Relaxed structures from a DFT study of W on Al's site in LaAlO3 (R-3c)

They can include metastable forms and reference structures, such as a clean host or a free molecule. Learned potentials proposed many of the starting structures, and made any amorphous part.

A periodic cell (Al15La16O48W, charge +3), relaxed in r2SCAN:
80
Lattice="-5.3688 3.0997 8.7405 -5.3688 -3.0997 -8.7405 0 -6.1993 8.7405" pbc="T T T"
La -5.369 -3.098 -5.331
Al -2.685 -1.55 -4.369
O -5.246 -4.643 -3.279
O -6.765 -2.426 -3.275
O -4.086 -2.221 -3.269
Al -5.369 -3.1 -2.187
La -5.354 -6.06 -1.134
O -6.668 -3.956 -1.104
O -3.986 -3.799 -1.097
La -7.94 -1.631 -1.133
O -5.459 -1.559 -1.09
La -2.813 -1.605 -1.135
Al -2.686 -4.65 0.001
Al -5.37 0 0.001
W -0.001 0 0.002
O -5.179 -7.748 1.086
O -6.753 -5.564 1.063
O -4.079 -5.297 1.119
O -7.918 -3.108 1.106
La -5.371 -3.102 1.124
O -2.537 -3.057 1.055
O -9.49 -0.931 1.093
O -4.102 -0.877 1.113
O -6.81 -0.664 1.069
O -1.428 -0.603 1.104
Al -5.366 -6.16 2.213
Al -8.021 -1.573 2.213
Al -2.721 -1.566 2.214
O -6.645 -7.117 3.239
O -1.262 -2.197 3.249
O -3.969 -6.853 3.291
La -8.041 -4.633 3.289
O -5.53 -4.647 3.29
La -2.704 -4.648 3.29
O -3.96 -2.47 3.275
O -9.322 -2.445 3.284
O -6.629 -2.198 3.284
O -8.209 0.003 3.252
La -5.362 -0.017 3.29
O -2.83 -0.015 3.298
Al -5.369 -3.1 4.372
Al -0.001 -3.1 4.371
Al -2.686 1.55 4.371
O -7.91 -6.185 5.444
La -5.378 -6.183 5.453
O -2.53 -6.203 5.49
O -9.478 -4.003 5.493
O -4.11 -4.003 5.459
O -1.417 -3.754 5.459
O -6.78 -3.73 5.466
La -8.036 -1.553 5.452
O -5.21 -1.553 5.454
La -2.699 -1.567 5.452
O -6.771 0.653 5.451
O -4.094 0.918 5.504
Al -8.018 -4.634 6.529
Al -2.718 -4.627 6.53
Al -5.373 -0.039 6.53
O -9.312 -5.597 7.639
O -6.637 -5.322 7.629
La -5.369 -3.1 7.617
O -2.821 -3.092 7.636
O -6.66 -0.903 7.624
O -3.929 -5.536 7.674
O -1.249 -5.269 7.651
O -8.202 -3.142 7.687
O -3.987 -0.636 7.679
O -5.56 1.549 7.657
Al -2.685 -1.55 8.742
O -5.28 -4.641 9.832
O -6.753 -2.4 9.839
O -4.072 -2.244 9.845
La -7.926 -4.595 9.876
La -2.798 -4.569 9.876
La -5.384 -0.139 9.878
Al -5.37 -3.1 10.929
O -6.654 -3.979 12.011
O -3.974 -3.774 12.017
O -5.493 -1.557 12.021
La -5.371 -3.102 14.073

A periodic cell (Al15La16O48W, charge +1, atomic moments summing to 1.9 μB), relaxed in r2SCAN with forces of up to 0.27 eV/Å left:
80
Lattice="-5.3688 3.0997 8.7405 -5.3688 -3.0997 -8.7405 0 -6.1993 8.7405" pbc="T T T"
La -5.38 -3.096 -5.425
Al -2.685 -1.551 -4.369
O -5.239 -4.637 -3.29
O -6.758 -2.421 -3.286
O -4.078 -2.209 -3.266
Al -5.361 -3.094 -2.196
La -5.366 -6.106 -1.105
O -6.661 -3.967 -1.115
O -3.976 -3.783 -1.098
La -7.985 -1.622 -1.102
O -5.479 -1.557 -1.09
La -2.741 -1.575 -1.107
Al -2.686 -4.649 0.001
Al -5.37 0 0.001
W -0.002 -0.002 0.001
O -2.51 -3.053 1.038
O -5.127 -7.634 1.112
O -6.766 -5.553 1.058
O -4.074 -5.232 1.148
O -7.866 -3.136 1.123
La -5.368 -3.096 1.116
O -9.448 -1.058 1.091
O -4.131 -0.898 1.126
O -6.809 -0.653 1.068
O -1.498 -0.579 1.158
Al -5.366 -6.154 2.207
Al -8.03 -1.578 2.204
Al -2.717 -1.561 2.21
O -6.659 -7.12 3.232
O -1.254 -2.201 3.246
O -8.24 0.011 3.242
O -3.968 -6.811 3.331
La -2.681 -4.654 3.295
La -8.061 -4.644 3.291
O -5.571 -4.644 3.294
O -9.298 -2.474 3.306
O -3.946 -2.503 3.266
O -6.617 -2.168 3.287
La -5.373 0.003 3.284
O -2.864 -0.029 3.328
Al -5.369 -3.1 4.372
Al -0.001 -3.1 4.371
Al -2.685 1.549 4.371
O -7.878 -6.171 5.413
O -1.442 -3.724 5.438
O -5.168 -1.555 5.448
La -8.059 -1.546 5.449
O -6.772 0.61 5.412
La -5.37 -6.203 5.458
O -2.503 -6.211 5.5
O -9.486 -4.001 5.497
O -4.121 -4.034 5.453
O -6.794 -3.698 5.474
La -2.682 -1.55 5.452
O -4.081 0.923 5.509
Al -8.022 -4.638 6.532
Al -2.709 -4.622 6.539
Al -5.373 -0.045 6.535
O -9.241 -5.62 7.586
O -6.608 -5.303 7.616
La -5.37 -3.106 7.619
O -2.871 -3.064 7.621
O -6.663 -0.969 7.596
O -5.611 1.434 7.63
O -3.93 -5.549 7.674
O -1.291 -5.139 7.653
O -8.228 -3.148 7.705
O -3.975 -0.648 7.686
Al -2.685 -1.549 8.742
O -5.258 -4.641 9.83
La -2.753 -4.584 9.845
O -6.761 -2.415 9.838
La -5.369 -0.089 9.848
La -7.992 -4.624 9.851
O -4.078 -2.235 9.856
Al -5.379 -3.106 10.938
O -6.662 -3.99 12.008
O -3.981 -3.778 12.029
O -5.501 -1.564 12.032
La -5.366 -3.104 14.171

A periodic cell (Al15La16O48W, charge -1, atomic moments summing to 1.8 μB), relaxed in r2SCAN:
80
Lattice="-5.3688 3.0997 8.7405 -5.3688 -3.0997 -8.7405 0 -6.1993 8.7405" pbc="T T T"
La -5.381 -3.087 -5.635
Al -2.685 -1.55 -4.369
O -5.241 -4.652 -3.284
O -6.763 -2.424 -3.294
O -4.069 -2.218 -3.269
Al -5.366 -3.099 -2.22
La -5.363 -6.143 -1.077
O -6.661 -3.975 -1.118
O -3.978 -3.774 -1.096
La -8.005 -1.59 -1.073
O -5.487 -1.553 -1.105
La -2.736 -1.563 -1.076
Al -2.685 -4.65 0.001
Al -5.37 0 0.001
W -0.001 0 0.001
O -6.766 -5.578 1.031
O -2.509 -3.071 1.037
O -5.07 -7.581 1.115
La -5.367 -3.103 1.102
O -9.383 -1.138 1.072
O -4.19 -0.934 1.146
O -6.803 -0.647 1.053
O -1.645 -0.584 1.104
O -4.072 -5.199 1.163
O -7.82 -3.17 1.157
Al -5.362 -6.143 2.206
Al -8.016 -1.584 2.203
Al -2.733 -1.567 2.201
O -6.664 -7.119 3.221
O -1.241 -2.191 3.226
O -8.241 0.026 3.216
La -8.088 -4.677 3.294
La -2.648 -4.664 3.293
O -5.609 -4.633 3.279
O -9.271 -2.488 3.331
O -3.929 -2.527 3.274
O -6.596 -2.127 3.296
La -5.374 0.043 3.288
O -2.886 -0.036 3.34
O -3.969 -6.774 3.359
Al -5.369 -3.1 4.371
Al -0.001 -3.1 4.371
Al -2.685 1.549 4.371
O -7.854 -6.163 5.402
O -4.143 -4.074 5.446
O -1.468 -3.712 5.412
La -8.091 -1.535 5.448
La -2.653 -1.523 5.448
O -6.771 0.574 5.383
La -5.367 -6.244 5.455
O -2.499 -6.226 5.526
O -9.498 -4.009 5.517
O -6.81 -3.673 5.467
O -5.131 -1.567 5.464
O -4.076 0.92 5.522
Al -8.006 -4.633 6.541
Al -2.724 -4.616 6.539
Al -5.377 -0.056 6.536
O -9.094 -5.615 7.638
O -6.549 -5.266 7.596
La -5.371 -3.098 7.639
O -2.918 -3.03 7.585
O -6.667 -1.001 7.579
O -5.669 1.381 7.628
O -3.936 -5.554 7.69
O -1.356 -5.062 7.671
O -8.23 -3.129 7.704
O -3.973 -0.621 7.712
Al -2.685 -1.55 8.742
La -8.002 -4.638 9.818
O -5.251 -4.647 9.848
La -2.734 -4.609 9.815
O -6.761 -2.425 9.838
La -5.374 -0.057 9.821
O -4.079 -2.226 9.86
Al -5.373 -3.101 10.962
O -6.671 -3.982 12.011
O -3.977 -3.776 12.037
O -5.499 -1.548 12.027
La -5.359 -3.112 14.378

A periodic cell (Al15La16O48W, charge -3), relaxed in r2SCAN with forces of up to 0.12 eV/Å left:
80
Lattice="-5.3688 3.0997 8.7405 -5.3688 -3.0997 -8.7405 0 -6.1993 8.7405" pbc="T T T"
La -5.377 -3.092 -5.707
O -5.251 -4.646 -3.313
O -6.75 -2.416 -3.323
O -4.067 -2.228 -3.294
Al -5.365 -3.099 -2.229
La -5.368 -6.221 -1.072
O -6.673 -3.961 -1.141
O -3.987 -3.787 -1.109
O -5.475 -1.553 -1.12
La -8.063 -1.549 -1.068
La -2.676 -1.522 -1.069
O -6.77 -5.551 1.021
O -2.516 -3.087 1.022
O -9.368 -1.109 1.043
O -6.779 -0.647 1.046
O -5.082 -7.565 1.055
O -7.822 -3.167 1.147
La -5.366 -3.102 1.056
O -4.188 -0.929 1.138
O -1.636 -0.607 1.067
O -4.067 -5.191 1.165
Al -5.363 -6.146 2.179
Al -8.012 -1.58 2.179
Al -2.73 -1.571 2.176
O -6.659 -7.134 3.191
O -3.924 -2.544 3.241
O -1.241 -2.189 3.21
O -8.241 0.022 3.205
O -3.977 -6.787 3.337
La -8.11 -4.69 3.287
La -2.623 -4.679 3.286
O -5.621 -4.642 3.264
O -9.273 -2.479 3.313
O -6.592 -2.121 3.272
O -2.882 -0.047 3.333
La -5.374 0.07 3.282
Al -5.367 -3.099 4.344
O -7.844 -6.159 5.387
O -4.143 -4.072 5.412
O -6.806 -3.658 5.441
O -1.463 -3.713 5.41
O -5.118 -1.559 5.419
La -8.111 -1.531 5.449
O -6.77 0.578 5.38
La -5.355 -6.26 5.456
O -2.532 -6.214 5.517
O -9.471 -3.985 5.514
La -2.641 -1.508 5.451
O -4.068 0.901 5.535
Al -7.97 -4.613 6.535
Al -2.753 -4.598 6.533
Al -5.381 -0.092 6.534
O -6.492 -5.25 7.549
O -2.949 -2.996 7.546
O -6.681 -1.072 7.519
La -5.365 -3.099 7.638
O -3.971 -5.531 7.668
O -8.201 -3.112 7.694
O -3.979 -0.661 7.699
O -8.918 -5.545 7.752
O -1.498 -4.975 7.774
O -5.723 1.187 7.763
Al -5.363 -6.199 8.723
Al -8.056 -1.553 8.721
Al -2.687 -1.543 8.722
La -8.022 -4.652 9.79
O -5.26 -4.645 9.842
La -2.716 -4.614 9.793
O -6.752 -2.414 9.832
La -5.375 -0.032 9.797
O -4.068 -2.234 9.86
Al -5.372 -3.101 10.971
O -6.69 -3.983 11.986
O -3.964 -3.798 12.012
O -5.49 -1.532 12.005
Al -8.05 -4.647 13.104
Al -2.688 -4.65 13.104
Al -5.366 -0.006 13.104
La -5.348 -3.109 14.588
W -5.366 -3.102 17.33

A periodic cell (Al15La16O48W, charge -2, atomic moments summing to 1 μB), relaxed in r2SCAN with forces of up to 0.20 eV/Å left:
80
Lattice="-5.3688 3.0997 8.7405 -5.3688 -3.0997 -8.7405 0 -6.1993 8.7405" pbc="T T T"
La -5.379 -3.08 -5.687
Al -5.367 -6.199 -4.37
O -5.234 -4.661 -3.288
O -6.736 -2.42 -3.314
O -4.044 -2.23 -3.253
Al -5.353 -3.116 -2.22
O -6.672 -3.973 -1.135
O -3.98 -3.782 -1.085
La -7.989 -1.599 -1.075
O -5.477 -1.565 -1.106
La -2.719 -1.513 -1.051
La -5.391 -6.233 -1.042
Al -8.052 -4.649 0
O -6.758 -5.554 1.027
O -2.497 -3.053 1.017
O -9.276 -1.08 1.023
O -5.078 -7.551 1.098
La -5.359 -3.102 1.09
O -4.178 -0.92 1.132
O -6.741 -0.653 1.088
O -1.675 -0.539 1.097
O -4.054 -5.181 1.197
O -7.814 -3.165 1.154
Al -5.364 -6.138 2.207
Al -7.993 -1.579 2.2
Al -2.733 -1.556 2.19
O -6.68 -7.125 3.196
O -3.936 -2.529 3.244
O -1.255 -2.181 3.233
O -8.232 0.03 3.219
La -8.091 -4.678 3.289
La -2.632 -4.663 3.285
O -5.619 -4.64 3.287
O -9.29 -2.471 3.302
O -6.61 -2.132 3.316
La -5.375 0.049 3.287
O -3.983 -6.784 3.367
O -2.901 -0.04 3.351
Al -8.051 -7.748 4.37
Al -5.365 -3.097 4.366
Al -8.051 1.55 4.371
O -7.827 -6.158 5.385
O -4.124 -4.061 5.42
O -1.443 -3.731 5.44
O -6.751 0.583 5.372
La -5.357 -6.246 5.455
O -2.505 -6.226 5.518
O -9.479 -4.017 5.509
O -6.791 -3.664 5.49
O -5.112 -1.558 5.451
La -8.103 -1.537 5.457
La -2.636 -1.521 5.452
O -4.05 0.921 5.543
Al -7.993 -4.638 6.543
Al -2.747 -4.618 6.538
Al -5.371 -0.061 6.533
O -6.682 -1.016 7.543
O -9.029 -5.665 7.647
O -3.999 -5.541 7.648
O -6.551 -5.273 7.603
O -2.925 -3.029 7.583
O -5.657 1.35 7.644
O -1.48 -5.119 7.725
O -8.238 -3.148 7.723
La -5.379 -3.095 7.654
O -3.978 -0.644 7.714
W -10.735 -6.192 8.727
Al -5.368 -6.198 8.738
Al -8.052 -1.551 8.74
La -8.019 -4.68 9.789
O -5.26 -4.636 9.847
La -2.743 -4.603 9.813
O -6.755 -2.417 9.828
La -5.351 0.025 9.785
O -4.065 -2.222 9.875
Al -5.381 -3.084 10.962
O -6.694 -3.971 11.989
O -3.995 -3.781 12.049
O -5.5 -1.536 12.028
La -5.351 -3.116 14.44

A periodic cell (Al15La16O48W, atomic moments summing to 2.8 μB), relaxed in r2SCAN with forces of up to 0.33 eV/Å left:
80
Lattice="-5.3688 3.0997 8.7405 -5.3688 -3.0997 -8.7405 0 -6.1993 8.7405" pbc="T T T"
La -5.373 -3.096 -5.461
Al -2.685 -1.55 -4.369
O -5.233 -4.636 -3.29
O -6.759 -2.423 -3.284
O -4.076 -2.207 -3.253
Al -5.368 -3.1 -2.189
La -5.367 -6.149 -1.096
O -6.663 -3.986 -1.118
O -3.978 -3.776 -1.088
La -8.014 -1.578 -1.089
O -5.499 -1.562 -1.084
La -2.731 -1.566 -1.089
Al -2.685 -4.65 0.001
Al -5.37 -0.001 0.001
W -0.001 0 0.001
O -6.762 -5.58 1.042
O -2.501 -3.058 1.037
O -5.08 -7.648 1.143
O -7.849 -3.139 1.127
La -5.37 -3.099 1.11
O -9.438 -1.064 1.139
O -4.15 -0.909 1.131
O -6.805 -0.632 1.076
O -4.071 -5.221 1.161
O -1.548 -0.561 1.19
Al -5.362 -6.169 2.206
Al -8.029 -1.573 2.208
Al -2.716 -1.559 2.208
O -6.661 -7.146 3.221
O -1.244 -2.196 3.249
La -8.061 -4.658 3.283
O -5.589 -4.653 3.29
La -2.67 -4.653 3.29
O -9.286 -2.489 3.318
O -3.941 -2.518 3.26
O -6.614 -2.152 3.293
O -8.243 0.017 3.251
La -5.371 0.011 3.285
O -3.969 -6.797 3.35
O -2.889 -0.042 3.358
Al -5.37 -3.1 4.37
Al -0.001 -3.1 4.371
Al -2.685 1.55 4.371
O -7.848 -6.157 5.385
O -1.453 -3.712 5.424
O -6.771 0.598 5.392
La -5.366 -6.211 5.459
O -2.494 -6.217 5.492
O -9.495 -4.004 5.493
O -4.127 -4.045 5.451
O -6.798 -3.681 5.484
La -8.07 -1.547 5.453
O -5.15 -1.548 5.453
La -2.675 -1.542 5.46
O -4.078 0.945 5.522
Al -8.024 -4.641 6.534
Al -2.711 -4.626 6.534
Al -5.377 -0.032 6.536
O -9.192 -5.639 7.552
O -6.589 -5.29 7.612
O -1.302 -5.138 7.602
La -5.373 -3.098 7.635
O -2.893 -3.061 7.615
O -6.669 -0.978 7.581
O -5.66 1.448 7.599
O -3.935 -5.566 7.666
O -8.24 -3.141 7.705
O -3.977 -0.62 7.7
Al -2.685 -1.55 8.741
La -8.011 -4.634 9.832
O -5.242 -4.638 9.827
La -2.725 -4.621 9.83
O -6.762 -2.425 9.832
La -5.375 -0.051 9.838
O -4.076 -2.213 9.861
Al -5.371 -3.1 10.932
O -6.663 -3.993 11.994
O -3.979 -3.777 12.025
O -5.504 -1.563 12.031
La -5.363 -3.105 14.2

A periodic cell (Al15La16O48W, charge +2, atomic moments summing to 0.9 μB), relaxed in r2SCAN with forces of up to 0.18 eV/Å left:
80
Lattice="-5.3688 3.0997 8.7405 -5.3688 -3.0997 -8.7405 0 -6.1993 8.7405" pbc="T T T"
La -5.379 -3.095 -5.387
Al -2.687 -1.553 -4.371
O -5.242 -4.642 -3.295
O -6.764 -2.43 -3.286
O -4.086 -2.218 -3.274
Al -5.368 -3.103 -2.199
La -5.351 -6.086 -1.116
O -6.666 -3.973 -1.116
O -3.984 -3.801 -1.105
La -7.958 -1.624 -1.128
O -5.471 -1.566 -1.092
La -2.794 -1.599 -1.117
Al -2.687 -4.653 0
Al -5.371 -0.004 -0.001
W -0.001 -0.002 0
O -2.529 -3.061 1.041
O -5.148 -7.677 1.074
O -6.759 -5.559 1.06
O -4.077 -5.257 1.136
O -7.896 -3.117 1.104
La -5.372 -3.105 1.119
O -9.463 -0.971 1.074
O -4.135 -0.895 1.126
O -6.815 -0.655 1.064
O -1.499 -0.597 1.114
Al -5.366 -6.163 2.205
Al -8.025 -1.576 2.203
Al -2.724 -1.567 2.205
O -6.652 -7.128 3.23
O -1.263 -2.204 3.246
O -8.225 0 3.246
O -3.968 -6.838 3.302
O -5.553 -4.653 3.295
La -2.693 -4.654 3.289
La -8.052 -4.643 3.287
O -9.319 -2.461 3.278
O -3.955 -2.496 3.268
O -6.626 -2.189 3.28
La -5.366 -0.014 3.293
O -2.851 -0.028 3.316
Al -5.371 -3.103 4.37
Al -0.002 -3.104 4.369
Al -2.686 1.546 4.369
O -7.889 -6.178 5.422
La -5.375 -6.199 5.45
La -8.045 -1.553 5.448
O -5.19 -1.553 5.446
O -6.774 0.633 5.437
O -2.517 -6.206 5.492
O -9.478 -4.002 5.493
O -4.117 -4.02 5.459
O -6.787 -3.712 5.47
O -1.424 -3.745 5.462
La -2.696 -1.564 5.451
O -4.09 0.923 5.509
Al -8.018 -4.64 6.535
Al -2.717 -4.631 6.537
Al -5.376 -0.043 6.535
O -9.242 -5.611 7.625
O -6.607 -5.311 7.614
La -5.368 -3.1 7.62
O -2.844 -3.09 7.635
O -6.666 -0.947 7.604
O -3.927 -5.551 7.676
O -1.279 -5.237 7.664
O -8.212 -3.145 7.697
O -3.982 -0.646 7.68
O -5.594 1.472 7.667
Al -2.687 -1.553 8.74
O -5.272 -4.642 9.832
O -6.758 -2.408 9.843
La -7.955 -4.607 9.856
La -2.781 -4.582 9.867
O -4.076 -2.236 9.855
La -5.389 -0.127 9.858
Al -5.374 -3.103 10.938
O -6.656 -3.99 12.012
O -3.979 -3.779 12.024
O -5.501 -1.566 12.035
La -5.362 -3.109 14.126

A periodic cell (Al39La40O120W, charge +3), relaxed in r2SCAN:
200
Lattice="-2.6844 -4.6495 13.1107 8.0532 7.7492 8.7405 -13.4219 1.5498 4.3702" pbc="T T T"
W 0 0 0
O -2.839 -0.007 3.276
O -1.26 2.171 3.251
O 1.414 2.457 3.269
La 0 0 3.431
Al -2.689 1.547 4.373
Al -8.051 1.554 4.37
O -9.501 0.905 5.445
O -2.523 3.1 5.448
O -6.799 0.647 5.472
O -1.416 0.639 5.465
O -4.105 0.909 5.462
O 1.259 0.904 5.461
O -7.928 3.105 5.467
La -5.37 3.098 5.466
La -0.005 3.114 5.481
O 2.832 3.099 5.453
Al 2.662 4.634 6.545
Al -5.368 0.001 6.555
Al 0 0 6.584
Al -2.684 4.649 6.555
O -3.945 -0.647 7.645
O -10.909 1.552 7.624
La -2.689 1.551 7.643
O -9.322 3.746 7.639
O -3.951 3.736 7.634
O 1.408 3.745 7.64
O -6.635 3.998 7.65
O 4.087 3.985 7.644
La 5.233 6.136 7.599
O -6.63 -0.91 7.651
O -1.26 -0.916 7.661
O -9.305 -0.637 7.653
La -8.031 1.545 7.661
O -5.52 1.544 7.651
O -0.155 1.548 7.653
O -1.272 4.005 7.651
Al -8.053 -1.55 8.741
Al -2.684 -1.548 8.742
Al -10.741 3.102 8.741
Al -5.362 3.096 8.735
Al 0.001 3.1 8.739
O -4.104 -2.195 9.839
O -13.273 0.007 9.832
O -7.897 -0.001 9.835
La -5.377 0.009 9.819
O -2.533 0 9.843
La 0.017 0.024 9.824
O -9.471 2.193 9.822
O -4.095 2.194 9.822
O 1.278 2.202 9.826
O -6.781 2.453 9.836
O -1.408 2.454 9.837
La -8.058 4.633 9.822
O -5.201 4.641 9.822
La -2.673 4.633 9.811
O 0.148 4.646 9.832
La 2.668 4.633 9.842
O -1.415 6.848 9.84
O 3.958 6.844 9.837
O 1.271 7.096 9.823
O 6.619 7.145 9.835
O -1.43 -2.473 9.86
La -10.724 -0.005 9.85
Al -5.407 -3.075 10.894
Al -8.053 1.549 10.927
Al 2.685 1.55 10.926
Al -2.684 1.579 10.915
Al -5.37 6.153 10.892
Al 0.024 6.186 10.914
Al 5.327 6.176 10.957
O -3.928 -3.712 12.017
O -10.883 -1.55 12.022
O -5.514 -1.554 12.015
O -0.168 -1.576 12.039
La -13.406 -1.543 12.004
La -8.067 -1.537 12.006
La -2.67 -1.399 11.97
O -9.322 0.643 12.011
O 1.402 0.634 12.003
O -3.961 0.67 12.015
O -12 0.907 12.016
O -6.641 0.901 12.027
O -1.286 0.892 12.022
La -10.731 3.101 12.02
O -8.204 3.096 12.022
La -5.372 3.077 12.006
O -2.836 3.117 12.007
La 0 3.1 12.021
O 2.524 3.089 12.026
O -6.634 5.294 12.009
O -1.276 5.32 12.014
O 4.099 5.272 12.022
O 1.417 5.544 12.017
O -3.969 5.581 12.037
La -2.561 7.664 11.967
O -0.125 7.748 12.012
La 2.666 7.746 12.034
O -5.561 7.751 12.022
Al -10.734 0.009 13.111
Al -5.372 0.001 13.112
Al 0 0.007 13.114
Al -8.053 4.644 13.107
Al -2.681 4.649 13.11
Al 2.681 4.64 13.111
La -10.719 -3.097 14.188
O -7.928 -3.098 14.21
O -2.492 -3.101 14.2
O -9.47 -0.895 14.205
O -4.085 -0.931 14.185
O -6.777 -0.671 14.207
O -12.152 -0.621 14.2
O -1.419 -0.644 14.212
La -8.052 1.549 14.2
O -5.218 1.533 14.215
La 2.678 1.548 14.201
O -10.576 1.561 14.196
La -2.683 1.574 14.215
O 0.151 1.554 14.2
O -1.413 3.749 14.195
O 3.947 3.742 14.206
O -6.766 3.758 14.199
O -9.455 4.016 14.218
O -4.092 3.979 14.207
O 1.269 4.007 14.211
O -7.884 6.226 14.182
O -2.539 6.204 14.206
La 0.015 6.186 14.215
O 2.83 6.2 14.199
La 5.352 6.194 14.219
O -4.125 8.362 14.204
La -5.492 -3.013 14.254
La -5.383 6.049 14.252
Al -13.38 -1.526 15.264
Al -8.077 -1.536 15.307
Al -2.683 -1.503 15.329
Al -5.369 3.071 15.306
Al 0 3.1 15.294
Al -2.646 7.725 15.328
O -14.672 -2.495 16.386
O -9.323 -2.447 16.399
O -12.011 -2.194 16.385
O -6.638 -2.199 16.381
La -10.721 0.016 16.379
O -8.201 0.003 16.389
La -5.38 0.017 16.41
O -2.853 0.009 16.4
La 0.005 0.017 16.398
O -6.644 2.196 16.385
O -1.273 2.198 16.386
O -9.33 2.448 16.395
O -3.958 2.456 16.4
O 1.418 2.457 16.4
La -8.07 4.626 16.397
La -2.677 4.641 16.403
O 5.219 4.643 16.39
O -5.52 4.65 16.379
O -0.155 4.651 16.386
La 2.671 4.654 16.372
O -3.949 6.844 16.383
O -6.623 7.123 16.362
Al -8.054 1.55 17.483
Al 2.688 1.547 17.48
Al -2.692 1.553 17.487
Al -5.369 6.198 17.48
La -13.286 -1.486 18.623
O -6.782 0.645 18.57
O -12.14 0.665 18.577
O -1.418 0.651 18.572
O -9.461 0.904 18.582
O -4.102 0.914 18.588
O 1.269 0.903 18.582
O -7.898 3.102 18.569
La -5.364 3.099 18.579
O -2.533 3.105 18.571
La -0.022 3.105 18.561
O 2.856 3.098 18.597
O -4.108 5.297 18.577
O 1.252 5.286 18.569
O -6.793 5.566 18.561
O -1.423 5.559 18.571
Al -8.053 4.649 19.637
Al -10.715 0.015 19.676
Al -2.685 4.649 19.666
La -8.048 1.536 20.741
O -5.53 1.549 20.773
O -0.125 1.545 20.755
O -10.885 1.55 20.768
La -2.684 1.551 20.756
O -9.312 3.745 20.76
O -3.947 3.741 20.76
O 1.448 3.745 20.777
O -6.637 4.011 20.756
O -1.254 4.003 20.75
Al -5.364 3.103 21.849
Al -0.002 3.096 21.852
La -8.052 4.65 22.791
O -5.213 4.657 22.946
O -9.467 2.193 22.953
O -6.793 2.479 22.97
